{"compound": "Tl4SnSBr4", "space_group": "No. 6", "method": "r²SCAN+rVV10", "average volume per atom [Å^3/atom]": 30}
{"compound": "ThPb intermetallic", "space_group": "No. 225", "method": "PBE", "average volume per atom [Å^3/atom]": 34, "lab value": "ThPb (I41/amd): volume = 29.15 Å³/atom (diffraction)"}
{"compound": "9R-BaGeO3", "method": "r2SCAN", "average volume per atom [Å^3/atom]": 13}
{"compound": "K2Ba4W2O11", "space_group": "P1", "method": "r2SCAN", "average volume per atom [Å^3/atom]": 17}
{"compound": "Ta3B4C", "space_group": "No. 166", "method": "r2SCAN", "average volume per atom [Å^3/atom]": 10}
{"compound": "cesium technetium chloride CsTcCl3", "space_group": "No. 194", "method": "r²SCAN+rVV10", "average volume per atom [Å^3/atom]": 25}
{"compound": "Pr3MgAu5", "space_group": "P63/mcm", "method": "r2SCAN", "average volume per atom [Å^3/atom]": 24}
{"compound": "copper cadmium tin telluride Cu2CdSnTe4", "space_group": "No. 31", "method": "r²SCAN+rVV10", "average volume per atom [Å^3/atom]": 30}
{"compound": "P2O5", "space_group": "No. 4", "method": "r²SCAN+rVV10", "average volume per atom [Å^3/atom]": 13, "lab value": "P2O5 (Pnma): volume = 11.69 Å³/atom (diffraction)"}
{"compound": "LaICl3", "space_group": "P21/m", "method": "r²SCAN+rVV10", "average volume per atom [Å^3/atom]": 30}
{"compound": "HfCoSn intermetallic", "space_group": "No. 189", "system": "no spin", "method": "r2SCAN", "average volume per atom [Å^3/atom]": 17}
{"compound": "Ni2TaGa intermetallic", "space_group": "No. 139", "system": "no spin", "method": "r2SCAN", "average volume per atom [Å^3/atom]": 13, "lab value": "Ni2TaGa (Fm-3m): volume = 13.05 Å³/atom (diffraction)"}
{"compound": "radium strontium molybdenum oxide Ra2SrMoO6", "space_group": "No. 148", "method": "HSE06", "average volume per atom [Å^3/atom]": 16}
{"compound": "Tl3CdSbO5", "space_group": "No. 2", "method": "r²SCAN+rVV10", "average volume per atom [Å^3/atom]": 19}
{"compound": "MnNbSbO6", "space_group": "No. 65", "method": "r²SCAN+U", "average volume per atom [Å^3/atom]": 12}
{"compound": "Cs3CrO4F", "space_group": "No. 140", "method": "PBE", "average volume per atom [Å^3/atom]": 23}
{"compound": "LiTi2IrSn2", "space_group": "I-42d", "method": "r2SCAN", "average volume per atom [Å^3/atom]": 19}
{"compound": "BaSrPb intermetallic", "space_group": "No. 62", "method": "r²SCAN+rVV10", "average volume per atom [Å^3/atom]": 41}
{"compound": "CsLaNb2O7", "space_group": "P4/mmm", "method": "r²SCANh", "average volume per atom [Å^3/atom]": 16, "lab value": "volume = 15.49 Å³/atom (296 K, diffraction)"}
{"compound": "AlHSe", "space_group": "No. 12", "method": "r²SCAN+rVV10", "average volume per atom [Å^3/atom]": 17}
{"compound": "BaRuO2N", "space_group": "No. 123", "method": "r²SCAN+rVV10", "average volume per atom [Å^3/atom]": 13}
{"compound": "ThGe2O6", "space_group": "C2/m", "method": "r²SCAN+rVV10", "average volume per atom [Å^3/atom]": 12}
{"compound": "PbMo6Se6S2", "space_group": "No. 2", "method": "r2SCAN", "average volume per atom [Å^3/atom]": 21}
{"compound": "MnIr3Pt2Cu2 intermetallic", "space_group": "No. 123", "method": "r2SCAN", "average volume per atom [Å^3/atom]": 14}